Simulation summary

HSE12s predicts that MnAuSe4 (P2/m) (ferromagnetic alignment) has a computed band gap of 0.00 eV.
SOGGA predicts that RaAs2O6 (P-31m) has a computed band gap of 3.24 eV.
HSE12 predicts that SbPSe (P4/nmm) has a computed band gap of 0.00 eV.
LDA gives Pb4SSe2Te (I-42m) a computed band gap of 0.25 eV.
DD-RSH-CAM predicts that Be2F3I (Cm) (+1.5% axial strain in the [010] direction) has a computed band gap of 8.45 eV.
HSE06 gives β-Li3PO4 (Pmn21) (-3% axial strain in the [100] direction) a computed band gap of 7.91 eV. Measurements on unstrained Li3PO4 (Pnma) find an optical gap of 8.37 eV (single crystal, 78 K, optical absorption edge at K = 100 cm-1).
HSE06 gives Co3Ni2Cu2 (C2/m) a computed band gap of 0.00 eV.
DD-r2SCANH gives MgHg2F6 (P-31m) a computed band gap of 5.41 eV.
HISS predicts that CuZnGa2 (Cmcm) has a computed band gap of 0.00 eV.
LDA predicts that Hg8Cd2SeS5Te4 (Cm) has a computed band gap of 0.00 eV.
B3LYP gives C4H16Cl6N2Pt (Immm) (-0.8% axial strain in the [100] direction) a computed band gap of 3.93 eV.
PBEsol gives Mn5Co (Pmmm) a computed band gap of 0.00 eV.